First-principles data

Calculations on B8 magnesium telluride with r2SCAN meta-GGA yield a volume of 26 Å³ per atom. Experiment gives MgTe (P63mc) a volume of 32.42 Å³/atom (diffraction).
With PET-OMat-S (machine-learned potential), we obtain for C14 Mn₂Zr (under uniaxial strain of +0.75% in the [112̄0] direction) a volume of 14 Å³ per atom.
With DFT (PBE), we obtain for Hf₂PbSrO₆ (Pmm2, orthorhombic) a density of 8.634 g cm⁻³, a mean NN distance of 2.168 angstrom, a lattice parameter a of 4.141 angstrom, a length of lattice vector b of 8.300 angstrom, a unit-cell edge length c of 4.185 angstrom and an avg. NN distance at the Hf site (5 neighbors) of 2.068 angstrom.
Calculations on Ge₁₁Si (Cm, monoclinic) with GFN1-xTB (tight binding) (remark: without LO-TO splitting) yield a top zone-centre optical mode of 307 cm-1.